L12 MnNi3 in Pm-3m, +2% uniaxial strain along [001]
functional: LDA
magnetization M: 1.0 μ_B/atom
expt.: unstrained MnNi3 (Cu3Au(L1_2) type, ordered, Pm-3m): saturation moment per atom = 1.1 μB (extrapolated to 0 K, highest reported value)

Ba2LuFeO6 in Fm-3m
functional: HSE
remark: not the ground state
magnetization M: 0.3 μ_B/atom

VFeCoGa in F-43m, under biaxial strain of +1.6% in the (001) plane
functional: SCAN
remark: doubtful
magnetization M: 0.3 μ_B/atom

Mn2FeSn in F-43m
functional: GGA-PBEsol
remark: doubtful
magnetization M: 0.5 μ_B/atom
expt.: Mn2FeSn (alloy, P63/mmc): saturation moment per atom = 1.045 μB (5 K, neutron powder diffraction)

Mn3Si in Pm-3n
functional: AM05
magnetization M: 0.4 μ_B/atom

Ta5Fe in P4/mmm, -2.4% biaxial strain in the (100) plane
functional: mBEEF
magnetization M: 0.1 μ_B/atom

V2Co3 in I4/mmm
functional: PBEsol+SOC
magnetization M: 0.4 μ_B/atom

Cs2VMnF6 in Fm-3m, cell parameters taken from Rb2VMnF6
functional: HLE16
magnetization M: 0.2 μ_B/atom

B2 MnPd in Pm-3m, under biaxial strain of -2.4% in the (001) plane
functional: GGA-PBEsol
remark: not the ground state
magnetization M: 2.2 μ_B/atom

RbFeF6 in R-3m, cell parameters taken from RbRuF6
functional: r2SCAN+SOC
magnetization M: 0.4 μ_B/atom

Li2CdTi6C3 in Cm
functional: AM05
magnetization M: 0.0 μ_B/atom

Sr2ScRuO6 in Fm-3m
functional: mBEEF
remark: not the ground state
magnetization M: 0.3 μ_B/atom

TaCo2Al in Fm-3m, -2.25% uniaxial strain along [110]
functional: TPSS
magnetization M: 0.5 μ_B/atom
expt.: unstrained TaCo2Al (L2_1, Fm-3m): saturation moment per atom = 0.375 μB

Mn3Sn2Al in Cmmm
functional: GGA-PBEsol
remark: not the ground state; doubtful: two programs disagree under PBEsol
magnetization M: 1.1 μ_B/atom

SrCoCu2O4 in P4/mmm
functional: PBEsol+SOC
magnetization M: 0.2 μ_B/atom

Au2Ni3 in I4/mmm, at 3 GPa
functional: rVV10
magnetization M: 0.2 μ_B/atom

Cs2VI3F in Immm, uniaxially strained by +1% along [010]
functional: HSE
magnetization M: 0.4 μ_B/atom

CoPt7 in I4/mmm
functional: GGA-PBEsol
magnetization M: 0.4 μ_B/atom

V6WO12 in R-3
functional: MGGAC
magnetization M: 0.6 μ_B/atom

TiBiS2 in P-6m2, on the lattice of TiBiSe2
functional: AM05+SOC
magnetization M: 0.2 μ_B/atom

VGaF3 in Pm-3m
functional: r²SCAN
magnetization M: 0.0 μ_B/atom

CoPdNi2 in R3m, +2.4% biaxial strain in the (0001) plane, other dimensions held
functional: GGA-PBEsol
magnetization M: 0.9 μ_B/atom

RbVCl3 in P63/mmc
functional: WC
remark: not the ground state
magnetization M: 0.6 μ_B/atom

Mn2W in I4/mmm
functional: r²SCAN
magnetization M: 1.6 μ_B/atom

Sr2MnO3 in Immm, uniaxially strained by +0.5% along [010]
functional: HSE
remark: doubtful: the k-mesh, or the interpolation on it, may be too coarse
magnetization M: 0.6 μ_B/atom

MnRu2Bi in Fm-3m, cell parameters taken from MnRu2Sb
functional: WC
magnetization M: 1.0 μ_B/atom

SrRuPb2O6 in R-3
functional: AM05+SOC
magnetization M: 0.1 μ_B/atom

Cs2MnF5 in P4/mmm
functional: r2SCAN+rVV10
magnetization M: 0.0 μ_B/atom

Ag2CoSnS4 in I-42m
functional: r2SCAN+rVV10
remark: not the ground state
magnetization M: 0.4 μ_B/atom

GdGa3O6 in R3, uniaxially strained by +1.2% along [0001]
functional: r²SCAN
magnetization M: 0.7 μ_B/atom

Sc2Mn2RuSn in C2/m
functional: GGA-PBEsol
magnetization M: 0.7 μ_B/atom

rock-salt NiO
functional: sX-LDA
remark: not the ground state
magnetization M: 1.0 μ_B/atom